Simulation summary

Experimentally, MnCr2O4 (Fd-3m) has a density of 4.97 g/cm³ (spinel). r²SCAN gives manganochromite (manganese chromite) a density of 4.97 g/cm3, an E$_{compound}$ − E$_{competing}$ phases of -45 meV per atom and a cohesion energy of 5.43 eV atom⁻¹.
r²SCAN+U fit to orders, Monte Carlo predicts that Cd$_2$Mn$_3$O$_8$ in #12 (transition: Curie) has a Curie temperature from exchange parameters fitted to energies of magnetic configurations of 47 K.
Experiment gives LaCoPO (P4/nmm) a band gap of 0 eV (metallic, no gap). r²SCAN gives lanthanum cobalt oxyphosphide in #129 a theoretical VBM–CBM gap of 0.0 eV.
r²SCAN predicts that PdSnF$_6$ in #148 has a volume of 14 Å³/atom.
r²SCAN predicts that LiGe$_2$BN$_4$ in #7 has a heat of formation of -0.5 eV atom⁻¹.
optB86b-vdW predicts that BaPbAu$_4$S$_4$ in #5 has a volume of 26 Å³/atom.
r²SCAN+U predicts that Rb2NiVF6 in Fm-3m has a theoretical minimum vertical gap between the valence and conduction bands of 3.05 eV.
r²SCAN predicts that HfCr$_2$B$_2$ in #139 has a heat of formation of -0.5 eV atom⁻¹.
r²SCAN gives ScVAl$_4$ in #216 a bulk modulus of 96 GPa.
In experiments on Yb5Ge3 (P63/mcm), the volume is 24.80 Å³/atom (diffraction). r²SCAN predicts that Yb5Ge3 in P63/mcm has a volume of 26 Å³/atom.
r²SCAN gives CuHgGaSe$_3$ in #20 a heat of formation of -0.5 eV atom⁻¹.
r²SCANh predicts that Lu$_2$Hf$_5$O$_{13}$ in #1 has a volume of 12 Å³/atom.
r²SCAN predicts that Sr$_2$GaOsO$_6$ in #65 has a maximum local magnetic moment of 1.12 μ_B and a spontaneous magnetization of 0.00 T.
r²SCAN+rVV10 gives TaBr$_2$F$_2$ in #14 a density of 5.64 g/cm3 and a cohesion energy of 4.68 eV atom⁻¹.
r²SCAN gives LaYNi$_4$ in #216 a theoretical VBM–CBM gap of 0.0 eV.
r²SCAN+U predicts that RbHgFeF$_6$ in #216 has a maximum local magnetic moment of 4.07 μ_B, a spontaneous magnetization of 0.00 T and an energy gain of the FM state over the most stable alternative spin configuration of -19 meV per magnetic atom.
GGA-PBE predicts that Th2SbN2 in Cmce has a heat of formation of -1.5 eV atom⁻¹.
r²SCAN predicts that Rb2NaGdCl6 in I4/m (anion: Cl, start: crystal) (remark: the crystal is unstable) has a hydrolysis reaction energy ΔE for HCl generation of 0.15 eV per H₂O.
r²SCAN gives K2SrSnI6 in P2/m a net spin moment of 0.0 μB per atom.
r²SCAN predicts that titanium nitride fluoride in #129 has a net spin moment of 0.0 μB per atom.
GGA-PBEsol gives MnPt(CN)2 in R-3m a volume of 11 Å³/atom.
HSEsol gives lithium tetraselenophosphate in #217 a heat of formation of -0.8 eV atom⁻¹.
r²SCAN gives LiLaSb$_2$ in #129 a theoretical VBM–CBM gap of 0.0 eV.
HSE gives YCuTeSe in #62 a theoretical VBM–CBM gap of 1.6 eV.